Calculated properties

r2SCAN gives Pd$_{8}$Ga$_{2}$As (C2/m) a volume per atom of 15 Å³/atom.
As measured, RbC2N7O6 (P-1) has a volume of 13.24 Å³/atom (100 K, diffraction). r2SCAN predicts that RbC$_{2}$N$_{7}$O$_{6}$ (P$\bar{1}$) has a volume per atom of 14 Å³/atom.
r2SCAN predicts that lanthanum fluoride molybdate (C2/m) has a volume per atom of 19 Å³/atom.
r2SCAN+rVV10 gives PdSb4 (P21/c) a volume per atom of 26 Å³/atom.
r2SCAN+rVV10 predicts that Rb2US3 (C2/m) has a volume per atom of 30 Å³/atom.
r2SCAN+rVV10 predicts that Cs4HCl2F (P2/m) has a volume per atom of 34 Å³/atom.
r2SCAN predicts that NiIrGa (Cm) has a volume per atom of 13 Å³/atom.
r2SCAN gives Co$_{2}$Ni$_{5}$Pd$_{4}$ (C2/m) a volume per atom of 12 Å³/atom.
r2SCAN predicts that RhIrGa2 (P4/mmm) has a volume per atom of 14 Å³/atom.
In the lab, Ba5Sm8Mn4O21 (I4/m) shows a volume of 15.24 Å³/atom (diffraction). r2SCAN+U predicts that Ba5Sm8Mn4O21 (I4/m) has a volume per atom of 15 Å³/atom.
r2SCAN gives Rb$_{2}$LiNp$_{3}$O$_{12}$ (R$\bar{3}$m) a volume per atom of 17 Å³/atom.
r2SCAN gives Rb2AgCl2F2 (I4/mmm) a volume per atom of 23 Å³/atom.
r2SCAN gives Y$_{3}$PtGa$_{3}$Si$_{2}$ (P$\bar{6}$2m) a volume per atom of 19 Å³/atom.
r2SCAN gives Ni$_{15}$RhGe$_{4}$ (P4/mmm) a volume per atom of 11 Å³/atom.
r2SCAN+U gives PbUNbO6 (P-31c) a volume per atom of 16 Å³/atom.
r2SCAN predicts that Pd$_{4}$Cu (I4/mmm) has a volume per atom of 14 Å³/atom.